First-principles data

According to r2SCAN+D4, LiOH·3H2O (Cc) has a formation energy of -1.20 eV/atom.

According to HSE06+D3, C4N4S4 (C2/m) has a formation energy of 0.32 eV/atom.

According to PBE, triiron aluminide (P63/mmc) has a formation energy of -0.17 eV/atom. Experiment gives Fe3Al (Fm-3m) a formation enthalpy of -78 kJ/mol, or -0.202 eV/atom (assessed experimental data).

According to r²SCAN, CaLuRu4Ge4 (calcium lutetium ruthenium germanide) (P4/mmm) has a formation energy of -0.59 eV/atom.